{"formula": "A15 V3Au", "sg": "Pm-3n", "case": "-0.75% biaxial strain in the (111) plane", "xc": "MS-PBEl", "density of states N(E) averaged over approximately E_F ± 0.2 eV [states/eV per atom]": 1.569, "E(ε) − E(0) [meV/atom]": -0.131, "mean in-plane stress σ_∥ (positive = tensile) [GPa]": -0.873}
{"formula": "PbBiSbB2O7", "sg": "R3", "xc": "DFT-HSE06", "ΔE_f [eV/atom]": -1.73}
{"formula": "BaBi₄CaMg₂", "sg": "Imma, no. 74", "xc": "DFT-r2SCAN", "volume per atom [A^3/atom]": 32.6}
{"formula": "GeNi₄Pd₄Si₃", "sg": "I4mm, no. 107", "xc": "DFT-PBEsol", "elastic modulus C33 [GPa]": 352.5, "elastic modulus C44 [GPa]": 75.92, "Poisson's ratio ν_H in the Hill approximation": 0.341, "v_L (polycrystal) [km/s]": 5.779, "transverse acoustic velocity v_T in polycrystalline form [km/s]": 2.842, "Debye temperature derived from elastic moduli [K]": 407.9}
{"formula": "AsInPSb", "sg": "R3m, no. 160", "case": "under an applied pressure of 1 GPa", "xc": "SCAN", "density of states N(E) averaged over approximately E_F ± 0.2 eV [states/eV per atom]": 0.174, "average electron speed at the Fermi level [10⁵ m/s]": 4.665}
{"formula": "C22H12N2O2S", "sg": "P-1", "case": "at 4 GPa", "xc": "SevenNet-l3i5+D3(BJ) (machine-learned potential)", "volume per atom [A^3/atom]": 7.9, "lab value": "C22H12N2O2S (P-1) at ambient pressure: volume = 10.21 Å³/atom (173 K, diffraction)"}
{"formula": "In4GaP2Sb3", "sg": "C2", "xc": "optB88-vdW", "density of states N(E) averaged over approximately E_F ± 0.2 eV [states/eV per atom]": 0.406}
{"formula": "CaF₆Re", "sg": "R3̄, no. 148", "case": "uniaxial [0001] strain of -1.6%", "xc": "DFT-HSE06", "extinction coefficient at 589 nm": 0.000}
{"formula": "AgAlNaS₄Tl", "sg": "I4̄, no. 82", "xc": "mBJ", "hole effective mass (harmonic mean over directions) [m₀]": 1.815}
{"formula": "IrLiSiZr", "sg": "F4̄3m, no. 216", "xc": "r2SCAN-L", "ΔE_f [eV/atom]": -0.79}
{"formula": "AsCrSe₄", "sg": "C2/m, no. 12", "case": "spiral order, spins rotating in 120° steps", "xc": "DFT (LDA)", "largest atomic spin magnetic moment [μB]": 2.048, "ΔE relative to the FM-initialised state [meV per Cr atom]": 98.38}
{"formula": "Cs2RuCl2Br4", "sg": "I4/mmm", "xc": "DFT-PBEsol", "volume per atom [A^3/atom]": 31.3}